According to GGA-PBEsol, tantalum diarsenide (C2/m) has a lattice constant a of 9.345 Å, a lattice constant b of 3.373 Å, a lattice constant c of 7.755 Å and a β of the conventional cell of 119.7 °. Experimentally, it has a = 9.338, b = 3.385, c = 7.757 Å (monoclinic NbAs2-type, single crystal, 300 K, single-crystal X-ray diffraction, on the paper's own axes).
At the r²SCAN level, Bi_Mg (site 1 of 3) in CaMg7Si4 (P-43m) (substitution level 1/14) (remark: doubtful: it includes the strain energy of another functional's geometry) shows a substitution energy of 1.80 eV.
According to LDA, Al4SbAs3 (P-43m) has a hole mass (harmonic mean over directions) of 0.176 m_e.
According to GGA-PBEsol, In2BAs3 (P3m1) has a volume of 23.2 Å³ per atom.
According to GGA-PBE, In3P2As (0 1 0) (Imm2) (12.8 Å thick film) has an ionization potential of 5.04 eV.
According to GGA-PBEsol, Sc3In2N5 (1 0 0) (C2/m) (4.6 Å thick film) has a work function of 5.18 eV.
At the GGA-PBEsol level, B2 YRh (1 1 0) (4.8 Å thick film) shows a surface energy of 1.28 J/m².
At the GGA-PBE level, a sheet of VSn2S6 (C2/m) (1 layer) shows a density of states within about 0.2 eV of the Fermi level of 0.367 states/eV per atom, a spin polarisation near the Fermi level of 96.54 % and a largest spin moment on one atom of 0.985 μB.
According to GGA-PBEsol, M'-LuTaO4 (P2/c) has an energy of formation of -3.32 eV per atom.
At the r2SCAN+D3(BJ) level, a 2D form of Sn2SSe3 (P21/m) (N = 2 layers) shows a mean distance to the nearest neighbour of 2.648 Å, a height between the outermost atoms of 9.272 Å and a mean spacing of the layers of 6.135 Å.
According to TPSS, a neutral Hg vacancy in PtHg4 (Im-3m) (25-atom cell, Hg-rich) (remark: doubtful: it includes the strain energy of another functional's geometry) has a defect formation energy of 1.13 eV.
At the GGA-PBE level, Cd2Be2S3Te (11-20) (P3m1) (7.8 Å thick film) shows a mean distance to the nearest neighbour of 2.273 Å, a distance between the film's outermost nuclei of 7.704 Å and a shortest distance between two atoms of 2.018 Å.
At the GGA-PBE level, MgO (Fm-3m) shows an energy of formation of -2.73 eV per atom. Experimentally, it has a formation enthalpy of -601.6 kJ/mol (298 K, microcrystal).
At the r²SCAN level, TaNbAsP (0 1 0) (Imm2) (6.8 Å thick film) shows a work function of 4.80 eV.
At the r²SCAN level, Sr2H3I (11-20) (P-3m1) (8.5 Å thick film) shows an electron affinity of 0.99 eV.
At the vdW-DF-C09 level, HfGa2 (0 0 1) (I41/amd) (12.6 Å thick film) shows a density of states within about 0.2 eV of the Fermi level of 0.310 states/eV per atom.